| compound | space group | case | functional | result | experiment |
|---|---|---|---|---|---|
| monoclinic MgTiSi2O7 | No. 5 | - | sX-LDA | calculated minimum direct band gap 5.115 eV; median optical transition energy 11.56 eV | - |
| orthorhombic ZnSnP14 | No. 62 | ε_[010] = +3%, uniaxial | r2SCAN0 | calculated minimum direct band gap 2.723 eV | unstrained ZnSnP14 (Pnma): band gap 1.6 eV |